HSEsol predicts that orthorhombic B2C2Mg (Pnnm) has a calculated minimum direct band gap of 2.612 eV.

LDA predicts that orthorhombic Mo2NbReS8 (Imm2) (+1.5% (010) biaxial strain) has a calculated minimum direct band gap of 1.215 eV.

HSEsol predicts that tetragonal SrHfO3 (I4/mcm) (-2.25% biaxial strain in the (001) plane) has a calculated minimum direct band gap of 5.659 eV. As measured, SrHfO3 (Pnma) has a band gap of 6.1 eV (film, spectroscopic ellipsometry).

GW (G₀W₀@PBE) predicts that monoclinic NbO5V (Cm) (+3% (001) biaxial strain) has a calculated minimum direct band gap of 3.400 eV.

HSEsol predicts that orthorhombic BiO6Pb2V (Amm2) has a calculated minimum direct band gap of 2.016 eV.

PBE0@PBE gives rhombohedral LuAP (LuAlO3) (R3m) (under biaxial strain of -3% in the (0001) plane, other dimensions fixed) a calculated minimum direct band gap of 6.732 eV.

LDA gives trigonal InLaTe3 (P3m1) a calculated minimum direct band gap of 0.647 eV.

PBEsol predicts that monoclinic silicon dioxide (SiO2) (C2/c) has a calculated minimum direct band gap of 5.646 eV. Experimentally, SiO2 (P42/mnm) has an optical gap of 8.75 eV (single crystal, 290 K, optical absorption threshold).